Calculated properties

MgBeGe2P4 (I-4, No. 82), lattice parameters set to MgBeSn2P4 values / WC / theoretical band-gap energy: 0.84 eV
ordered Ge0.4Sn0.6 (R3m, No. 160), +4.5% (0001) biaxial strain / r²SCAN / strain along the (0001) plane normal: -1.942 %
LiSmS2 (R-3m, No. 166), applied [0001]–[11-20] shear of +1.12% / PBEsol / magnetic moment: 1.25 Bohr magnetons per atom
Zn2PN3 (Cmc21), +2% uniaxial strain along [100] / LDA / average volume per atom: 10.2 Å³/atom
Be2CuInS4 (I-42m), on the lattice of Be2CuGaS4 / r²SCAN / static relative permittivity: 8.6
In2AlGaTe4 (P1, No. 1) / PET-OMat-S (machine-learned potential) / formation energy per atom: -0.34 eV per atom
LiZrIrSn (F-43m) / B3PW91 / theoretical lowest direct bandgap: 3.017 eV
Ga2PN (P4/mmm, No. 123), -2.4% (001) biaxial strain / HSE06 / lowest Γ-point phonon frequency excluding acoustic modes (imaginary reported as negative): -276.3 cm-1
TiPdCuAu (I-4m2, No. 119) / SevenNet-0 (machine-learned potential) / formation energy per atom: -0.43 eV per atom
antiperovskite Mn3PtN (Pm-3m) / r²SCAN (remark: not the ground state) / mass per unit volume: 9.876 g/cc / average nearest-neighbor distance ⟨dNN⟩: 2.153 Å / lattice constant a: 3.976 Å / mean Mn-site bond distance (CN = 2): 1.988 Å; vs expt.: a = 3.969 Å (295 K)
Sn4S7O (P1) / HISS / theoretical lowest direct bandgap: 3.373 eV / hole conductivity effective mass (directional harmonic mean): 0.934 mₑ
zinc-blende ZnS (F-43m, No. 216), -0.8% (110) biaxial strain / r²SCAN / average volume per atom: 19.4 Å³/atom; vs expt.: unstrained ZnS (F-43m): volume = 19.09 Å³/atom (diffraction)